We ran r²SCAN+rVV10 on a neutral H interstitial in Rh5GaS8 in F222 (28-atom cell, from the pure elements) and found that its ΔEf is -0.3 eV.

When an Al_Fe center in AuFe4Zr in F-43m (substituted fraction x = 1/16) is calculated with r2SCAN meta-GGA, the DOS within ~0.4 eV of EF is 0.677 states/eV per atom, the spin polarisation of the electronic states near the Fermi level is -37.01 %, the total spin moment ms of the cell is 34.07 μ_B and the maximum local spin moment is 2.674 μ_B.

We ran vdW-DF-cx on a neutral Ir-on-Cu antisite in Ti2Ir2NiCuGa2 in P-4m2 (32-atom cell) and found that its DOS within ~0.4 eV of EF is 0.615 states/eV per atom.

We ran r2SCAN meta-GGA on Cu3Rh3S8 in R-3m and found that its a-axis length is 6.938 Å and its c is 16.91 Å.

We ran HISS on a neutral N_i center in Nb2ZrK3O9 in P-3m1 (30-atom supercell) (remark: doubtful: the average over energy may be far from the value at the Fermi level itself, and can even change the other way) and found that its DOS within ~0.4 eV of EF is 0.090 states/eV per atom.

When a Se_O center (site 8 of 8) in silicon(IV) oxide in P1 (substituted fraction x = 1/40) is calculated with evGW0@r²SCAN, the calculated largest energy gap near the Fermi level is 7.942 eV and the calculated highest occupied to lowest unoccupied eigenvalue gap is 7.942 eV. In the lab, undoped SiO2 (hexagonal, P3121) shows a band gap of 8.9 eV (direct).

When a neutral V_As center (4-fold site) in Cd2Mg2CsAs3 in Pmmm (relative to the pure elements, supercell of 32 atoms) is calculated with HSE06 hybrid DFT (remark: doubtful: it includes the strain energy of another functional's geometry), the ΔEf is 2.5 eV.

We ran r²SCAN+rVV10 on a Li_Pb center (site 2 of 3) in TiPb3O5 in P21 (substituted fraction x = 1/12) (remark: doubtful: the result may have an error that comes from the set-up or the analysis) and found that its maximum local spin moment is 0.189 μ_B.

We ran PET-OMat-S (machine-learned potential) on an In_Si center in NiSrSi2 in R-3m (substituted fraction x = 1/16) and found that its substitution energy E_sub is 0.9 eV.

When a Cd_Al center (next to 6 Al and 6 Rh) in Al5Rh2 in P63/mmc (substituted fraction x = 1/20) is calculated with HSE06 hybrid DFT, the DOS within ~0.4 eV of EF is 0.193 states/eV per atom.

We ran HSE06 hybrid DFT on the (1 0 1) InY8Se4 surface in I4/m (7.5 Å thick layer) (remark: doubtful: it includes the strain energy of another functional's geometry) and found that its surface energy is 1.0 J/m2.

We ran HSE12s on the (0001) MoV4 surface in R-3m (8.7 Å thick layer) and found that its electron work function is 3.8 eV.

We ran r2SCAN meta-GGA on the (0 0 1) In2CuAu8 surface in Immm (17.7 Å thick layer) and found that its surface energy is 0.8 J/m2.

We ran rev-vdW-DF2 on double perovskite TaAlCa2O6 (remark: doubtful: it includes the strain energy of another functional's geometry) and found that its E_form is -3.3 eV per atom.

When the (0 1 0) HgTi2Br4 surface in C2/m (6.9 Å thick layer) is calculated with DFT (PBEsol), the electron affinity is 4.0 eV.

We ran SOGGA on a C_O center (4-fold site) in antiferrodistortive strontium titanium oxide (substituted fraction x = 1/24) and found that its calculated largest energy gap near the Fermi level is 0.660 eV and its calculated highest occupied to lowest unoccupied eigenvalue gap is 0.660 eV. In the lab, undoped SrTiO3 (perovskite, I4/mcm) shows a band gap of 3.26 eV (single crystal, 3 K, optical absorption).

We ran DFT (PBEsol) on the (100) surface of Ti2TaAl9 in C2/m (6.8 Å film) and found that its surface energy is 1.7 J/m2.

We ran DFT-LDA on a Se_Te center (site 1 of 3) in Zn7S4Te3 in R3m (substituted fraction x = 1/9) (remark: doubtful: it includes the strain energy of another functional's geometry) and found that its substitution energy E_sub is -0.8 eV.

When the (11-20) surface of RhPt3 in R-3m (8.2 Å film) is calculated with DFT (PBEsol), the DOS within ~0.2 eV of EF is 1.897 states/eV per atom.

We ran r2SCAN meta-GGA on a neutral V_C center (site 2 of 3) in Nb6C3N in R3 (relative to the pure elements, supercell of 40 atoms) and found that its ΔEf is 1.6 eV.

When Mg2CoWO6 in R3 is calculated with r²SCAN0, the calculated largest energy gap near the Fermi level is 4.744 eV, the calculated highest occupied to lowest unoccupied eigenvalue gap is 4.744 eV and the maximum local spin moment is 2.691 μ_B.

When a neutral Zn_Ag center (next to 12 Ag, 1 Ca and 1 Zn) in ZnAg11Ca in P-1 (26-atom supercell) is calculated with r2SCAN meta-GGA, the DOS within ~0.4 eV of EF is 0.308 states/eV per atom.

We ran r2SCAN meta-GGA on CdCa2Sb2 in Pnma and found that its E_form is -1.0 eV per atom.

We ran DFT (PBEsol) on a (100)-oriented film of IrFeB (~8 Å thick, indexed on the ordered crystal's axes, outermost Fe replaced by Co) and found that its net spin moment is 0.7 μ_B/atom.

We ran DFT (PBEsol) on the (0 0 1) Cu5Au6 surface in Immm (11.8 Å thick layer) and found that its electron work function is 5.0 eV.

When RhCo7Cr in Imm2 is calculated with PBEsol+DMFT, the largest local d moment surviving at long times in the paramagnet is 0.678 μ_B, the largest instantaneous d-shell magnetic moment is 2.331 μ_B and the m*/m_band is 2.048.

When Zn substituting for Cu (site 1 of 3) in MgCu9Sn2 in R-3m (11.1% Zn) is calculated with r2SCAN meta-GGA, the lattice volume change on a per-atom basis is 2.031 %.

We ran DFT (PBEsol) on a neutral Al_As center (site 1 of 4) in Al6GaAs7 in I-4m2 (28-atom supercell) (remark: doubtful) and found that its total spin moment ms of the cell is 0.484 μ_B and its maximum local spin moment is 0.072 μ_B.

We ran HISS on a Cu_Pd center (8-fold site) in Pd4Ti3 in R-3 (substituted fraction x = 1/16) and found that its DOS within ~0.4 eV of EF is 0.495 states/eV per atom.

When Y17SbB36 in R-3m is calculated with r²SCAN+SOC, the DOS within ~0.4 eV of EF is 0.265 states/eV per atom.

When Li2CdSiTeSe3 in Cm is calculated with r2SCAN meta-GGA, the calculated band-gap energy is 1.8 eV.

We ran HISS+SOC on a (001)-oriented film of InAuLa (~12 Å thick, indexed on the ordered crystal's axes, outermost La replaced by Sr) and found that its calculated band-gap energy is 0.0 eV.